Computed values

1. cubic Sc3AlN4 (space group P-43m): GW (G0W0 from PBE) calculated minimum direct energy gap 3.498 eV
2. monoclinic Y3Sc2AlN6 (space group P2/m): HSE06 calculated minimum direct energy gap 1.226 eV
3. tetragonal ZrSe2 (space group P42/nmc): HSEsol calculated minimum direct energy gap 1.187 eV; vs experimental value: ZrSe2 (P-3m1): smallest direct gap = 1.61 eV
4. YSi2TaO8 (space group I-4m2), +1% uniaxial strain along [100]: HSE06@PBE calculated minimum direct energy gap 5.484 eV